Calculated properties

## C14 Co2Ta, +4.5% uniaxial strain along [11-20]
r2SCAN meta-GGA results
volume per atom: 12.6 Å3/atom
measured: unstrained Co2Ta (Fd-3m): volume = 12.59 Å³/atom (diffraction)